Calculated properties

PBE predicts that Cu3F2Br4 [No. 139] has a volume of 23.4 Å³/atom.
r2SCAN+D3(BJ) gives cubic BP a computed VBM–CBM gap of 1.42 eV. Measurements on it find a band gap of 2.0 eV (300 K).
PBE gives Pt10In2CS [No. 47] (at 1.5 GPa) a d_max from In to its first coordination shell of 2.969 Å and a (V − V0)/V0 of -0.772 %.
PBEsol gives titanium tantalum tungsten nitride (TiTaWN3) [No. 6] (at 4.5 GPa) a volume of 9.9 Å³/atom.